Calculated properties

tetragonal KSr2Hf2TiON5 in P4/nmm, no. 129
functional: r2SCAN
cell volume per atom: 16.1 Å³/atom

tetragonal CuInSi2P4(102) slab in I-4, no. 82
functional: r2SCAN
surface energy γ: 0.97 J/m^2

CH3NH3TlGe2Cl6 in P1
functional: r²SCAN+rVV10
bulk elastic modulus: 12 GPa

orthorhombic SnMoO4 in Pnma, no. 62
functional: r2SCAN
mass density: 4.36 g/cm^3
decomposition energy (negative if stable): 107 meV per atom
atomization energy per atom: 5.26 eV/atom

SrMnSiO5 in C2/c
functional: r2SCAN
cell volume per atom: 11.5 Å³/atom

orthorhombic ordered Mg0.5Zn0.5S(010) slab in Pna21, no. 33
functional: r2SCAN
surface energy γ: 0.56 J/m^2

tetragonal MgCdSiS4 in I-4, no. 82
functional: the Bethe-Salpeter equation (on r²SCAN's bands)
BSE binding energy of the lowest singlet exciton: 0.283 eV
splitting between the lowest singlet and the lowest bright exciton: 0.000 meV
energy of the first non-dark singlet exciton relative to the lowest singlet: 0.000 meV
E(S1) − E(T1): 230.9 meV

HfV26 in Im-3m, (100) surface
functional: r2SCAN
surface energy γ: 2.35 J/m^2

MoOsB4 in Pmm2
functional: r2SCAN
mass density: 9.88 g/cm^3
decomposition energy (negative if stable): 66 meV per atom
atomization energy per atom: 6.73 eV/atom
Fermi-level density of states: 0.33 per eV per atom

orthorhombic NaPt2Al in Cmcm, no. 63
functional: r²SCAN+rVV10
mass density: 11.05 g/cm^3
decomposition energy (negative if stable): 187 meV per atom
atomization energy per atom: 4.82 eV/atom
Fermi-level density of states: 0.29 per eV per atom

chalcopyrite BeSiN2
functional: an optimally tuned hybrid (PBE-based)
calculated smallest vertical gap minus fundamental gap at the optimally tuned hybrid level: 0.00 eV
tuned short-range Fock exchange fraction α: 29.7 %
Wannier spread Ω of the orbital used for tuning: 1.21 Å²

trigonal SrPbIn2Ge8N14(0001) slab in P3, no. 143
functional: r2SCAN
remark: may be polar
surface energy γ: 1.43 J/m^2

chalcopyrite AgAlS2
functional: HSE06
calculated min. direct gap: 3.17 eV
calculated band-gap energy (incl. SOC): 3.16 eV
experiment: band gap = 3.13 eV (chalcopyrite), band gap = 3.13 eV (single crystal, room-temperature gap)

hexagonal GeNb3S6 in P63/mcm, no. 193
functional: r2SCAN
magnetic moment per atom: 0.00 μB/atom

rhombohedral Sc2Hf3B2C4 in R-3m, no. 166
functional: r2SCAN
modulus of rigidity: 165 GPa
elastic modulus (E): 392 GPa

Al5Mo7N14 in Cm, (001) surface
functional: r2SCAN
surface energy γ: 2.18 J/m^2